Computed values

## In<sub>3</sub>Ag<sub>5</sub> in #6
SevenNet-0 (machine-learned potential) results
B<sub>0</sub>: 66 GPa

## ScAgTi<sub>2</sub>O<sub>6</sub> in #121
MACE-MPA-0 (machine-learned potential) results
average volume per atom: 11.1 Å³ per atom

## Co<sub>12</sub>Zn<sub>2</sub>Sb<sub>3</sub>P<sub>4</sub> in #174
GGA-PBE results
magnetic moment per atom: 0.07 μ_B/atom

## TiOF2 in P4/mmm, at 3 GPa
LDA results
hole conductivity effective mass (directional harmonic mean): 0.551 m_e

## CsCl-type RuHf
r²SCAN results
average volume per atom: 16.8 Å³ per atom
experiment: volume 16.77 Å³/atom (diffraction)

## ordered Si<sub>0.5</sub>Ge<sub>0.25</sub>Sn<sub>0.25</sub> in #8, -3.6% uniaxial deformation along [100]
GFN1-xTB (tight binding) results
average volume per atom: 23.9 Å³ per atom

## ordered Sn<sub>0.5</sub>Si<sub>0.5</sub>O<sub>2</sub> in #5, at a pressure of 4 GPa
LDA results
electron effective mass: 0.50 m_e

## orthorhombic perovskite rubidium niobate, +2.4% strain along [001], no Poisson relaxation
GGA-PBEsol results
strain energy: 3.361 meV atom⁻¹
uniaxial stress (tension positive): 3.554 GPa